Simulation summary

crystal, symmetry, case, method, remark, result, expt.
hexagonal ruthenium metal (Ru), P6_3/mmc, "isolated 1.71 nm thick (0001) slab, thickness: 8 atomic layers, top-side adsorbate: ordered H at 7.9 atoms/nm², temperature: 300 K, transport direction: [11-20]", r²SCAN, not checked against measurements, ballistic conductance divided by width (Gb/W) 30.3 G₀/nm; ballistic conductance per unit area 1.38 ×10¹⁵ S/m²; ballistic conductance per area normalized to the bulk value 0.945; conductivity relative to bulk at the same constant relaxation time 0.746; ballistic conductance relative to the clean film along the same crystal direction 0.911, -
gas-phase reaction GaH2(NiPr2) → GaH2 + NiPr2, -, -, a collision-limit estimate on ωB97M(2)//PBE0-D3(BJ), not checked against measurements, "log10 k∞ (s⁻¹), upper bound, 200 °C -18.3; log10 k∞ (s⁻¹), upper bound, 300 °C -11.8; log10 k∞ (s⁻¹), upper bound, 400 °C -7.3", -
α-cristobalite SiO2(101) with 4.9 Cl per nm², -, "reaction HfCl4 → HfCl3* + Cl* (opening one of the surface's Si-O bonds), 1.63 nm² cell", HSE06-D3(BJ)//r²SCAN+rVV10, not checked against measurements, "reaction energy to the adsorbed products, relative to the separated reactants 1.39 eV", -
CaZn2Si2, I4/mmm, -, r²SCAN, -, length of lattice vector a 4.202 angstrom; lattice constant c 10.128 angstrom, "a = 4.173, c = 10.576 Å (single crystal, single-crystal X-ray diffraction)"
amorphous oxide of In and Zn in the atomic ratio 1:3, -, "O atom (bonded to 1 In and 3 Zn; 2.63 Å from the defect) at interstitial H (charge -1; as a hydroxyl; nearest metals Zn at 2.3 Å, Zn at 2.4 Å, Zn at 2.5 Å, Zn at 2.7 Å and Zn at 2.9 Å)", r²SCAN, "not checked against measurements; a learned potential made the glass; it may ionize in a larger cell; metals trap two of the electrons, and in HSE06 such forms are almost never as stable as charge +1; includes a lasting rearrangement of the glass; without the cell's charged background, about 0.2 eV higher per unit of positive charge; with the core hole its sign may differ", initial-state oxygen 1s core-electron binding energy minus its mean value in the film without defects 0.07 eV; initial-state O 1s core-level binding energy shift relative to the same atom in the defect-free structure 0.26 eV, -
OSG (SiCOH) with two methyl groups per three Si atoms (modeled as Si27C18O45H54), -, "reaction Si-O + HCl → Si-Cl + H-O of one molecule with one Si-O bond, at a typical Si–O–Si linkage of 145°, breaking bond 1.62 Å, target Si bonded to 4 O, leaving O to 2 Si", transition-state theory on r²SCAN+rVV10, "not checked against measurements; the glass is a bond-switching model; rough, as the saddle's unstable mode wasn't resolved; no tunnelling or back reaction", pre-exponential factor including the ZPE term at 900 °C (log10 of the value in s⁻¹) 11.2, -
W, Im-3m, "in biaxial tension in (100), equal strains in the plane, free along its normal", r²SCAN, -, mean in-plane Cauchy stress at a biaxial strain of 0.8% 4.90 GPa; mean in-plane Cauchy stress at a biaxial strain of 2% 11.6 GPa; mean in-plane Cauchy stress at a biaxial strain of 4% 21.3 GPa; mean in-plane Cauchy stress at a biaxial strain of 6% 29.2 GPa; mean in-plane Cauchy stress at a biaxial strain of 8% 34.5 GPa; mean in-plane Cauchy stress at a biaxial strain of 9% 35.8 GPa, -
gas-phase dissociation SiCl(NMe2)3 → Si(NMe2)3 + Cl, -, -, B2GP-PLYP-D3(BJ)//ωB97X-D3(BJ), not checked against measurements, bond dissociation energy (BDE) at 0 K 5.06 eV, -